First-principles data

Q: What does r2SCAN+D4 give for α-CO [P213] (-3.6% uniaxial strain along [001], other dimensions held)?
A: The energy relative to the unstrained cell is 1.939 meV/atom and the uniaxial stress, positive in tension is -0.321 GPa.

Task: estimate the LDA result for C5H8NO3PS [P21/c] (under an applied pressure of 4.5 GPa).
Answer: hole mass (harmonic mean over directions) 3.167 m_e

Q: What does LDA give for Fe2IrZn [Cmmm] (up-up-down spin configuration)?
A: The net magnetic moment is 0.37 μB/atom.

Task: estimate the HSE06 result for PuB12 [Fm-3m] (uniaxial strain ∥ [001]: +3%, transverse dimensions constant).
Answer: density of states within about 0.4 eV of the Fermi level 0.107 states/eV per atom, spin polarisation near the Fermi level 17.32 % and largest spin moment on one atom 4.326 μB

Q: What does r2SCAN give for NbFe2 [Fd-3m]?
A: The density is 8.319 g/cm³, the mean distance to the nearest neighbour is 2.575 Å, the lattice constant a is 6.888 Å and the mean distance from the Fe site to its 6 nearest neighbours is 2.435 Å.

Task: estimate the EAM (force field) result for Ni4Ag [I4/m].
Answer: shear modulus (Hill average) 38.33 GPa, Young's modulus (Hill average) 104.0 GPa, elastic constant C11 163.2 GPa, elastic constant C12 85.32 GPa, elastic constant C13 112.6 GPa and elastic constant C33 147.6 GPa

Task: estimate the TASK result for NaZnCoH6 [P312] (remark: doubtful).
Answer: hole mass (harmonic mean over directions) 4.405 m_e

Task: estimate the B3LYP result for InB3N4 [Cm].
Answer: calculated smallest direct gap 1.881 eV

Task: estimate the PBEsol+DMFT result for HfFeSb [P63mc].
Answer: largest lasting moment of a d shell in the paramagnet 0.764 μB, largest instantaneous moment of a d shell 1.826 μB and mass enhancement of the quasiparticles 1.806

Task: estimate the SevenNet-0 (machine-learned potential) result for rhombohedral LaNiO3 (+3% isotropic strain within the (0001) plane).
Answer: volume 12.1 Å³/atom
Experimentally, unstrained LaNiO3 (R-3c) has a volume of 11.30 Å³/atom (diffraction).

Task: estimate the SCAN result for SrB2O4 [Cccm].
Answer: onset of strong absorption (10 per μm) 8.641 eV, reflectance at 589 nm 6.465 %, refractive index at 589 nm 1.682, extinction coefficient at 589 nm 0.000, refractive index at 193 nm 1.835 and extinction coefficient at 193 nm 0.051
In experiments on SrB2O4 (Pbcn), the refractive index is 1.65 (powder, at 589 nm, middle principal value, grain immersion).

Q: What does r2SCAN+D3(BJ) give for C10H6Cl2N2O4 [P-1] (+1% isotropic strain within the (001) plane)?
A: The lattice constant a is 4.770 Å, the lattice constant b is 5.905 Å, the lattice constant c is 10.38 Å, the density is 1.718 g/cm³, the mean distance to the nearest neighbour is 1.213 Å and the shortest distance from Cl to its first shell of neighbours is 1.723 Å.
When C10H6Cl2N2O4 (P-1) is measured, a = 4.782, b = 5.826, c = 10.702 Å (single crystal, 150 K, single-crystal X-ray diffraction, on the paper's own axes).

Q: What does PET-OMat-S (machine-learned potential) give for HfZr7B4N4 [Cm]?
A: The volume is 12.9 Å³/atom.

Task: estimate the HSE06+D3 result for CH3Cl [Cmc21] (under an applied pressure of 6 GPa).
Answer: lattice constant a 5.699 Å, lattice constant b 4.577 Å, lattice constant c 6.866 Å, density 1.873 g/cm³, mean distance to the nearest neighbour 1.218 Å and shortest distance from C to its first shell of neighbours 1.081 Å

Q: What does MS-B86bl give for Ba4Ga3Si [Pmm2] (remark: doubtful: it includes the strain energy of another functional's geometry)?
A: The formation energy is -0.38 eV/atom.

Q: What does PET-OMat-S (machine-learned potential) give for Pb2Sn2HgS5 [Cm] (+0.5% isotropic strain within the (001) plane)?
A: The volume is 26.7 Å³/atom.

Task: estimate the PBEsol result for BaScGeF [P4/nmm].
Answer: formation energy -1.84 eV/atom

Q: What does r2SCAN give for CrPt4AuP [P4/mmm] (cell parameters taken from CrPt4CoP)?
A: The bulk modulus is 281 GPa.

Q: What does r2SCAN give for YPO4 [P6222]?
A: The mean electron effective mass is 0.62 m_e.

Q: What does MN15-L give for CrPt2In [P4/mmm]?
A: The largest spin moment on one atom is 4.013 μB.

Task: estimate the r2SCAN result for Bi2Se3 [P31c] (-1% biaxial strain in the (10-10) plane).
Answer: volume 30.5 Å³/atom
Measurements on unstrained Bi2Se3 (R-3m) find a volume of 28.38 Å³/atom (diffraction).

Q: What does MS1 give for Pb2FeBiO6 [Fm-3m]?
A: The net magnetic moment is 0.30 μB/atom.

Q: What does MACE-MPA-0 (machine-learned potential) give for NaInSnTe4 [I-4] (remark: without LO-TO splitting)?
A: The highest zone-center phonon frequency is 176 cm-1.

Q: What does LDA give for AlAsO4 [P1] (remark: doubtful: it includes the strain energy of another functional's geometry)?
A: The formation energy is -2.01 eV/atom.
Measurements on AlAsO4 (P3121) find a formation enthalpy of -1431.1 kJ/mol (298.15 K).

Q: What does DD-RSH-CAM give for CO2 [Pnma] (under an applied pressure of 2 GPa)?
A: The calculated smallest direct gap is 12.19 eV.

Task: estimate the r2SCAN+D3(BJ) result for Al4S3Se2Te [Cm].
Answer: calculated band gap 0.00 eV

Q: What does GAM give for MnCu4Al5 [P4/mmm] (biaxially strained by -2.25% in the (100) plane, cell otherwise fixed)?
A: The spin polarisation near the Fermi level is -7.31 % and the largest spin moment on one atom is 2.293 μB.

Task: estimate the r2SCAN result for CsTaF6 [R-3m] (remark: doubtful).
Answer: hole mass (harmonic mean over directions) 4.443 m_e

Task: estimate the HSE06+D3 result for C28H30O2S2 [P-1].
Answer: calculated band gap 1.59 eV

Task: estimate the optPBE-vdW result for Ru3Ga2B2 [Cmmm].
Answer: density of states within about 0.2 eV of the Fermi level 0.457 states/eV per atom

Q: What does PBEsol+DMFT give for Hf6NiGa2 [P-62m] (uniaxial [0001] strain of -0.5%)?
A: The largest lasting moment of a d shell in the paramagnet is 0.039 μB, the largest instantaneous moment of a d shell is 1.067 μB and the mass enhancement of the quasiparticles is 1.012.

Task: estimate the LDA result for Ta2WS4Te2 [P3m1].
Answer: calculated band gap 0.00 eV